First-principles data

## trigonal Se₁₀Sn₄Zr (P3̄m1)
LAK results
calculated smallest direct gap: 1.268 eV

## 1T-Se₂Sn, +5.4% shear strain between [1-100] and [0001]
GW (G₀W₀@PBE) results
calculated smallest direct gap: 1.688 eV
experiment: unstrained Se2Sn (CdI2 type, P-3m1): smallest direct gap = 1.62 eV (single crystal, 300 K, forbidden direct transitions, optical absorption edge)

## GeBiSb3Te7 (P3m1)
rVV10 results
calculated smallest direct gap: 0.206 eV

## monoclinic Br₄Ti (C2/c), +2.4% biaxial strain in the (001) plane
hybrid DFT (HSE06) results
calculated smallest direct gap: 2.922 eV

## hexagonal I₃La (P6₃/m)
PBE0 results
calculated smallest direct gap: 3.829 eV

## trigonal ordered Sc₀.₅In₀.₅N (P3m1)
DFT (r2SCAN) results
calculated smallest direct gap: 1.791 eV

## trigonal ordered Si₀.₅Ge₀.₅ (P3m1), +2.25% shear strain between [1-100] and [0001]
GFN1-xTB (tight binding) results
calculated smallest direct gap: 0.366 eV

## Mg2SnSiN4 (I-4), +1.6% uniaxial strain along [001], other dimensions held
DFT (PBE) results
calculated smallest direct gap: 2.219 eV

## hexagonal La₂O₃ (P6/mmm), started as P-62m
HSE06@PBE results
calculated smallest direct gap: 3.468 eV
experiment: La2O3 (C-form, Ia-3): optical gap = 5.6 eV (film, onset of strong absorption, UV absorption edge)

## cubic H₃MgTl (Pm3̄m), +3% biaxial strain in the (110) plane, other dimensions held
DFT-LDA results
calculated smallest direct gap: 2.690 eV

## monoclinic Al₆AsP₂Sb₃ (Cm), +1.6% uniaxial strain along [001]
HSE06@PBE results
calculated smallest direct gap: 0.915 eV

## tetragonal HfSe₂ (P4₂/nmc), at 2 GPa
HSE06@PBE results
calculated smallest direct gap: 0.999 eV
experiment: HfSe2 (1T, P-3m1) at ambient pressure: smallest direct gap = 2.02 eV (reflectivity)